Computed values

## V3Se4 (space group C2/m), no spin
PBEsol results
lattice parameter a: 13.07 Å
b-axis length: 3.252 Å
c lattice constant: 6.069 Å
density ρ: 6.662 g/cc
mean nearest-neighbour distance: 2.442 Å
lab value: V3Se4 (C2/m): a = 13.247, b = 3.463, c = 6.204 Å (single crystal, single-crystal structure refinement, on the paper's own axes)

## monoclinic MoTaAs3 (space group C2/m, monoclinic), -1% uniaxial deformation along [100]
PET-MAD-S 1.6 (machine-learned potential) results
cell volume per atom: 18.4 Å3/atom